Computed values

When Sn3ZnN2 [P6_3/mmc] is calculated with PET-MAD-S 1.6 (machine-learned potential), the cell volume per atom is 16.5 Å³ per atom.
We ran HSEsol on AlMo5 [Cmmm] (+1.5% biaxial strain in the (010) plane) and found that its cell volume per atom is 15.2 Å³ per atom.
When FeAu [R-3m] (no spin) is calculated with OFR2, the cell volume per atom is 13.7 Å³ per atom.
We ran r²SCAN on MgLa2CrO6 [R-3] (-1.6% biaxial strain in the (0001) plane) and found that its cell volume per atom is 11.5 Å³ per atom.
We ran HSE06+D3 on C8H2Cl4O4 [C2/m] (at 4.5 GPa) and found that its cell volume per atom is 12.0 Å³ per atom.
When ZrTiGe2O8 [I-4] (+1.2% biaxial strain in the (001) plane) is calculated with SevenNet-0 (machine-learned potential), the cell volume per atom is 10.4 Å³ per atom.
When nickel cyanamide (NiCN2) [P6_3/mmc] is calculated with SevenNet-l3i5 (machine-learned potential), the cell volume per atom is 9.8 Å³ per atom. In experiments on it, the volume is 9.98 Å³/atom (293 K, diffraction).
We ran PET-OMat-S (machine-learned potential) on Pb2RuTaO6 [P4/mmm] (+1% biaxial strain in the (110) plane) and found that its cell volume per atom is 13.4 Å³ per atom.